First-principles data

When TaNaO<sub>3</sub> (R3c, rhombohedral) is calculated with MACE-MPA-0+D3(BJ) (machine-learned potential), the V/N is 12 Å³/atom. Experiment gives TaNaO3 (Pnma) a volume of 11.74 Å³/atom (diffraction).
When InGaAl2O6 (R3) (-1.6% biaxial strain in the (0001) plane) is calculated with PET-OMat-S (machine-learned potential), the V/N is 10 Å³/atom.
We ran rev-vdW-DF2 on GeGa2S4 (R-3m) and found that its V/N is 19 Å³/atom.
We ran MACE-MPA-0 (machine-learned potential) on GeSiO4 (P321) (P321 order with 25% unlike pairs) and found that its V/N is 17 Å³/atom.
When ordered W<sub>0.5</sub>Mo<sub>0.5</sub>Si<sub>2</sub> (Cmmm, orthorhombic) (biaxial ε<sub>∥</sub> = -3%, (100) plane) is calculated with DFT-LDA, the V/N is 12 Å³/atom.
When MoWC (Pnc2, orthorhombic) (ε_[100] = +2%, uniaxial) is calculated with MACE-MPA-0 (machine-learned potential), the V/N is 13 Å³/atom.
When SnGeSi<sub>2</sub>O<sub>8</sub> (P2/m, monoclinic) is calculated with rigid-ion Morse (force field), the V/N is 9 Å³/atom.
We ran SevenNet-l3i5 (machine-learned potential) on NbTaO<sub>5</sub> (P2/m, monoclinic) (ε_[010] = -1.5%, uniaxial) and found that its V/N is 18 Å³/atom.
We ran PET-MAD-S 1.6 (machine-learned potential) on Ge<sub>9</sub>C (Cm, monoclinic) (biaxial ε<sub>∥</sub> = +3%, (010) plane) and found that its V/N is 21 Å³/atom.
We ran r2SCAN meta-GGA on WNb<sub>4</sub>C<sub>5</sub> (R-3m, rhombohedral) and found that its V/N is 11 Å³/atom.
When InScYN<sub>3</sub> (P-3m1, trigonal) (P-3m1 atomic arrangement with 0% mixed pairs) is calculated with PET-OMat-S (machine-learned potential), the V/N is 13 Å³/atom.
We ran PET-OMat-S (machine-learned potential) on SnPbTe<sub>2</sub> (Pmma, orthorhombic) (biaxial ε<sub>∥</sub> = +1%, (001) plane) and found that its V/N is 35 Å³/atom.
We ran DFT-LDA on HfO<sub>2</sub> (Pca2<sub>1</sub>, orthorhombic) (biaxial ε<sub>∥</sub> = +3%, (001) plane) and found that its V/N is 11 Å³/atom. In experiments on unstrained HfO2 (P21/c), the volume is 11.53 Å³/atom (diffraction).
When rock salt TiC (Fm-3m, cubic) (biaxial ε<sub>∥</sub> = +0.75%, (001) plane) is calculated with DFT (PBEsol), the V/N is 10 Å³/atom. When unstrained TiC (Fm-3m) is measured, the volume is 10.13 Å³/atom (diffraction).
We ran DFT-LDA on AlCu<sub>2</sub>Ti<sub>3</sub> (Pmmn, orthorhombic) and found that its V/N is 14 Å³/atom.
When SiZr<sub>3</sub>O<sub>8</sub> (Pmm2, orthorhombic) is calculated with SevenNet-0 (machine-learned potential), the V/N is 11 Å³/atom.
We ran PET-OMat-S (machine-learned potential) on Ga<sub>2</sub>Au (P-3m1, trigonal) and found that its V/N is 19 Å³/atom. When Ga2Au (Fm-3m) is measured, the volume is 18.57 Å³/atom (diffraction).
When Pd<sub>2</sub>Pt<sub>3</sub>Fe (Pmmm, orthorhombic) is calculated with DFT (PBE), the V/N is 15 Å³/atom.
We ran rev-vdW-DF2 on Mo<sub>3</sub>VSe<sub>5</sub>Te<sub>3</sub> (P3m1, trigonal) and found that its V/N is 22 Å³/atom.
When FeB<sub>3</sub>N<sub>4</sub> (P-6m2, hexagonal) (at 0.5 GPa) is calculated with GFN1-xTB (tight binding), the V/N is 10 Å³/atom.
When In3GaSe4 (P3m1) (+1% biaxial strain in the (0001) plane) is calculated with PBE+D3(BJ), the V/N is 28 Å³/atom.
When ReWS<sub>2</sub>Se<sub>2</sub> (P-6m2, hexagonal) (at 6 GPa) is calculated with PBE+D3(BJ), the V/N is 17 Å³/atom.
We ran DFT (PBEsol) on ordered Mg<sub>0.2</sub>Zn<sub>0.8</sub>O (I-4m2, tetragonal) (ε_[001] = -2.25%, uniaxial) and found that its V/N is 12 Å³/atom.
We ran DFT (PBE) on Co<sub>3</sub>Sc<sub>2</sub>As<sub>4</sub> (I4/mmm, tetragonal) and found that its V/N is 16 Å³/atom.
When TaScO<sub>4</sub> (Cmc2<sub>1</sub>, orthorhombic) is calculated with SevenNet-0 (machine-learned potential), the V/N is 13 Å³/atom.
We ran SevenNet-0 (machine-learned potential) on ordered Ga<sub>0.4</sub>Al<sub>0.6</sub> (Immm, orthorhombic) (remark: doubtful: it relaxed to a cell whose proportions differ from the given one's by over 8%) and found that its V/N is 17 Å³/atom.
When Rh<sub>5</sub>B<sub>4</sub> (P6<sub>3</sub>/mmc, hexagonal) (at 5 GPa) is calculated with DFT (PBEsol), the V/N is 10 Å³/atom. Experiment gives Rh5B4 (P63/mmc) at ambient pressure a volume of 10.72 Å³/atom (diffraction).
When cubic perovskite NbSrO<sub>3</sub> (ε_[110] = -1.5%, uniaxial) is calculated with DFT-LDA, the V/N is 13 Å³/atom. When unstrained NbSrO3 (Pnma) is measured, the volume is 13.07 Å³/atom (diffraction).
When ordered W<sub>0.5</sub>Mo<sub>0.5</sub>S<sub>2</sub> (Pm, monoclinic) is calculated with PBE+D3(BJ), the V/N is 17 Å³/atom.
When ordered Ba0.5Ca0.5TiO3 (Fm-3m) (ε_biax = +0.75% in the (111) plane) is calculated with SevenNet-0 (machine-learned potential), the V/N is 13 Å³/atom.
When NbTaSi4 (Pmma) is calculated with DFT-LDA, the V/N is 15 Å³/atom.
We ran PET-OMAD-S (machine-learned potential) on Na3LiI4 (P-43m) and found that its V/N is 41 Å³/atom.